Task: estimate the LDA result for cubic Cr4C3N (Pm-3m, #221) (remark: not the ground state).
Answer: mean density of states in a window of roughly ±0.2 eV centred on EF 1.018 states/eV per atom, electron spin polarization in an energy window around EF 41.19 % and largest atomic spin magnetic moment 1.069 μB

Task: estimate the PBEsol result for trigonal LiInTe2 (P3m1, #156).
Answer: formation energy -0.51 eV per atom

Task: estimate the PBE result for cubic LaMn12Fe (Fm-3c, #226).
Answer: largest atomic spin magnetic moment 0.000 μB

Q: What does PBE give for rhombohedral ordered Ge0.75Si0.25 (R3m, #160) (-3% (10-10) biaxial strain, out-of-plane dimension fixed) (remark: doubtful: the gap is so narrow that the bands may be inverted)?
A: The me* is 0.09 m_0.

Q: What does HSEsol give for a 2D slab of Pb3Ge5S3Se5 (remark: doubtful)?
A: The IP is 5.49 eV.

Task: estimate the BLYP result for PdAu (R-3m) (+0.75% biaxial strain in the (0001) plane).
Answer: mean density of states in a window of roughly ±0.2 eV centred on EF 0.677 states/eV per atom, Fermi velocity averaged over the Fermi surface 4.735 10⁵ m/s, ΔE vs. the undeformed cell 0.921 meV atom⁻¹ and mean in-plane stress σ∥ (positive = tensile) 1.031 GPa

Task: estimate the r²SCAN result for rhombohedral ordered Cd0.6Zn0.4Se (R3m, #160) (ε_biax = +1.5% in the (11-20) plane).
Answer: me* 0.10 m_0

Task: estimate the LAK result for tetragonal ordered Hf0.5Ti0.5N (P4/mmm, #123) (+2.4% shear, axes [100] and [001]).
Answer: mean density of states in a window of roughly ±0.2 eV centred on EF 0.408 states/eV per atom, Fermi velocity averaged over the Fermi surface 7.384 10⁵ m/s, ΔE vs. the undeformed cell 2.787 meV atom⁻¹ and stress in shear 3.520 GPa

Task: estimate the SevenNet-l3i5+D3(BJ) (machine-learned potential) result for beta-Ge3N4 (P63/m).
Answer: formation energy -0.19 eV per atom
In experiments on Ge3N4 (phase not stated), the formation enthalpy is -15.1 kcal/mol (298 K).

Q: What does TPSS give for rhombohedral WTi4C5 (R-3m, #166) (uniaxial strain ∥ [0001]: +3.6%)?
A: The mean density of states in a window of roughly ±0.2 eV centred on EF is 0.213 states/eV per atom.

Task: estimate the PBEsol result for trigonal ordered Mg0.5Zn0.5Te (P3m1, #156) (ε_biax = -0.8% in the (0001) plane) (remark: without LO-TO splitting).
Answer: ω_max(Γ) 267 cm^-1

Q: What does HSE06 give for trigonal In4YAs3N8 (P3m1, #156)?
A: The theoretical band-gap energy is 0.00 eV.

Q: What does PBE give for monoclinic ordered PbGe0.6Si0.4 (Cm, #8)?
A: The volume is 32.1 Å^3/atom.

Q: What does PBE give for LuTaO4 (P21)?
A: The Voigt–Reuss–Hill shear modulus is 85.28 GPa, the E_Hill is 219.4 GPa, the Poisson's ratio νH in the Hill approximation is 0.286, the polycrystalline longitudinal elastic wave velocity vl is 5.412 km s⁻¹ and the vt (polycrystal) is 2.960 km s⁻¹.

Q: What does vdW-DF-cx give for rhombohedral ordered PbHf0.5Zr0.5O3 (R3m, #160) (ε_biax = -1.2% in the (11-20) plane) (remark: doubtful)?
A: The hole effective mass (harmonic mean over directions) is 0.828 m_0.

Task: estimate the PET-MAD-S 1.6+D3(BJ) (machine-learned potential) result for monoclinic ordered Mg0.25Cd0.25Zn0.5Se (Pm, #6) (ε_biax = -0.8% in the (001) plane).
Answer: volume 24.4 Å^3/atom

Task: estimate the PET-OMat-S (machine-learned potential) result for Cs2TlBiBr6 (Fm-3m) (-0.75% biaxial strain in the (001) plane).
Answer: ΔE vs. the undeformed cell 0.552 meV atom⁻¹ and mean in-plane stress σ∥ (positive = tensile) -0.271 GPa

Task: estimate the revPBE result for K2PbCuI6 (Fm-3m).
Answer: volume 44.4 Å^3/atom

Q: What does LDA give for trigonal LaYS3 (P3m1, #156) (uniaxial strain ∥ [11-20]: +1%)?
A: The volume is 23.5 Å^3/atom.

Task: estimate the PBEsol result for CaPb5SnGeO2 (Amm2).
Answer: mean density of states in a window of roughly ±0.2 eV centred on EF 0.290 states/eV per atom

Task: estimate the LDA result for tetragonal PrOCl (P4/nmm, #129) (ε_biax = +1.5% in the (001) plane).
Answer: lattice parameter along the a axis 3.976 Å, c-axis lattice parameter 6.574 Å, D_calc 6.148 g/cm3, ⟨dNN⟩ 2.529 Å, minimum first-shell distance around O 2.302 Å and maximum first-shell O–neighbour separation r_max 2.302 Å
In the lab, unstrained PrOCl (P4/nmm) shows a = 4.051, c = 6.81 Å (diffraction).

Q: What does PBE give for orthorhombic FePt3Co2 (Pmmm, #47) (remark: doubtful: the average over energy may be far from the value at the Fermi level itself, and can even change the other way)?
A: The mean density of states in a window of roughly ±0.4 eV centred on EF is 1.072 states/eV per atom and the electron spin polarization in an energy window around EF is -55.89 %.

Q: What does HSE03 give for a 2D slab of ordered In0.5Ga0.5Se?
A: The theoretical smallest direct gap is 2.476 eV.

Task: estimate the PET-MAD-S 1.6+D3(BJ) (machine-learned potential) result for monoclinic In2GaAl3N6 (Cm, #8) (uniaxial strain ∥ [100]: -1.2%).
Answer: ΔE vs. the undeformed cell 1.310 meV atom⁻¹ and uniaxial tensile stress (negative in compression) -2.957 GPa